Task: estimate the EAM (force field) result for Na in Im-3m (started as I-43d).
Answer: volume 39.5 Å³ per atom
Experiment gives it a volume of 37.71 Å³/atom (5 K, diffraction).

Task: estimate the PBEsol result for LiCd2P2 in #139 (at the lattice parameters of LiCu2P2).
Answer: N(E) within ~0.2 eV of E_F 0.383 states/eV per atom, direction-averaged ω_p 5.352 eV, Drude ħω_p (ab-plane component) 4.258 eV, Drude plasma energy ħω_p along the c axis 7.048 eV, ⟨ρλ⟩ (orientational average) 12.24 10⁻¹⁶ Ω m² and bulk resistivity × MFP, basal plane 17.92 10⁻¹⁶ Ω m²